Computed values

Compound & Space group & System & Method & Result & experimental value \\
\hline
rhombohedral In6TeO12 & R-3 & - & DFT-PBEsol & D_calc 7.132 g/cm^3; average nearest-neighbor distance 2.033 Å; lattice parameter a 9.485 Å; lattice constant c 9.042 Å; mean Te-site bond distance (CN = 6) 1.949 Å & a = 9.441, c = 8.994 Å (powder, cell quoted from ICSD 245526) \\
orthorhombic PdNiGeSi & Pmc21 & - & DFT-PBEsol & D_calc 7.968 g/cm^3; average nearest-neighbor distance 2.351 Å; lattice parameter a 3.433 Å; length of lattice vector b 5.956 Å; lattice constant c 5.418 Å; mean Pd-site bond distance (CN = 10) 2.657 Å & - \\
rhombohedral ordered Zr0.8Hf0.2N & R-3m & - & DFT-r2SCAN & D_calc 8.520 g/cm^3; average nearest-neighbor distance 2.273 Å; lattice parameter a 3.232 Å; lattice constant c 39.64 Å; mean Hf-site bond distance (CN = 6) 2.246 Å & - \\
cubic SrNbO3 & - & under biaxial strain of -1.2% in the (001) plane & DFT-PBE & D_calc 5.756 g/cm^3; average nearest-neighbor distance 2.181 Å; minimum first-shell distance around Sr 2.838 Å; maximum first-shell bond length around strontium 2.866 Å; out-of-plane strain normal to (001) 0.776 % & - \\
rhombohedral MnMgC2O6 & R-3 & - & DFT-PBE & D_calc 3.283 g/cm^3; average nearest-neighbor distance 1.473 Å; lattice parameter a 4.749 Å; lattice constant c 15.48 Å; mean Mg-site bond distance (CN = 6) 2.118 Å & - \\
HgCr2S4 & Fd-3m & -1% uniaxial strain along [110] & DFT-PBEsol & D_calc 5.487 g/cm^3; average nearest-neighbor distance 2.396 Å; minimum first-shell distance around S 2.378 Å; maximum first-shell bond length around sulfur 2.494 Å; average strain perpendicular to the loading direction 0.338 % & unstrained HgCr2S4 (spinel, Fd-3m): density = 5.32 g/cm³ \\
cubic Cu3AsS4 & P-43m & - & DFT-PBEsol & D_calc 4.798 g/cm^3; average nearest-neighbor distance 2.354 Å; lattice parameter a 5.146 Å; mean As-site bond distance (CN = 4) 2.499 Å & Cu3AsS4 (enargite, Pmn21): density = 4.4 g/cm³ (mineral, specific gravity) \\
orthorhombic ZrSi2NbN4 & Cmmm & - & DFT-PBEsol & D_calc 5.797 g/cm^3; average nearest-neighbor distance 2.178 Å; lattice parameter a 6.168 Å; length of lattice vector b 8.862 Å; lattice constant c 3.106 Å; mean Si-site bond distance (CN = 6) 2.198 Å & - \\
B2 MnZn & Pm-3m & -0.8% biaxial strain in the (001) plane & DFT-PBE & D_calc 7.235 g/cm^3; average nearest-neighbor distance 2.618 Å; minimum first-shell distance around Zn 2.618 Å; maximum first-shell bond length around zinc 2.618 Å; out-of-plane strain normal to (001) 1.646 % & - \\
orthorhombic PdCo2Si6 & Immm & - & DFT-PBEsol & D_calc 5.384 g/cm^3; average nearest-neighbor distance 2.322 Å; lattice parameter a 3.796 Å; length of lattice vector b 5.615 Å; lattice constant c 11.37 Å; mean Pd-site bond distance (CN = 8) 2.463 Å & - \\
rhombohedral ordered Ga0.5Al1.5Se3 & R-3 & - & DFT-PBEsol & D_calc 4.893 g/cm^3; average nearest-neighbor distance 2.547 Å; lattice parameter a 6.346 Å; lattice constant c 18.23 Å; mean Se-site bond distance (CN = 4) 2.566 Å & - \\
trigonal RuMoN2 & P-3m1 & - & DFT-PBE & D_calc 9.377 g/cm^3; average nearest-neighbor distance 2.161 Å; lattice parameter a 2.892 Å; lattice constant c 5.501 Å; mean Ru-site bond distance (CN = 6) 2.167 Å & - \\
B1 HfC & - & under biaxial strain of -0.8% in the (001) plane & DFT-PBE & D_calc 12.77 g/cm^3; average nearest-neighbor distance 2.305 Å; minimum first-shell distance around Hf 2.305 Å; maximum first-shell bond length around hafnium 2.332 Å; out-of-plane strain normal to (001) 0.351 % & unstrained HfC (rock salt, Fm-3m): density = 12.67 g/cm³ (theoretical density) \\
orthorhombic ordered NiP0.5As0.5 & Amm2 & ordering with Amm2 symmetry, 50% of pairs unlike & DFT-PBEsol & D_calc 7.122 g/cm^3; average nearest-neighbor distance 2.323 Å; lattice parameter a 4.910 Å; length of lattice vector b 3.490 Å; lattice constant c 18.23 Å & - \\
L12 Fe3Ni & - & - & DFT-PBE & D_calc 8.099 g/cm^3; average nearest-neighbor distance 2.541 Å; lattice parameter a 3.593 Å; mean Ni-site bond distance (CN = 12) 2.541 Å & - \\
monoclinic TlGaSTe & Pm & - & DFT-PBE & D_calc 5.593 g/cm^3; average nearest-neighbor distance 2.570 Å; lattice parameter a 6.112 Å; length of lattice vector b 4.140 Å; lattice constant c 10.18 Å; ∠(a, c) of the conventional cell 91.36 ° & - \\